Mn₂PbF₆ (P3̄1m), ferromagnetic by optB88-vdW → highest spin moment of any atom 4.610 Bohr magnetons
Sr2NiWO6 (I4/m), +2% uniaxial strain along [001] by DFT-PBEsol → highest spin moment of any atom 1.565 Bohr magnetons, energy relative to the unstrained structure 2.412 meV per atom, uniaxial stress (tension positive) 3.292 GPa [experiment: unstrained Sr2NiWO6 (tetragonal B-site ordered double perovskite, I4/m): ordered moment 1.9 μB (for Ni, 1.5 K, neutron powder diffraction)]
Cu₂DySi₂ (I4/mmm), under uniaxial strain of +2% in the [001] direction by DFT (LDA) → highest spin moment of any atom 4.717 Bohr magnetons [experiment: unstrained Cu2DySi2 (I4/mmm): ordered moment 8.2 μB (for Dy, neutron powder diffraction)]
FeMnLa₂O₆ (R3̄) by DFT-HSE06 → highest spin moment of any atom 3.524 Bohr magnetons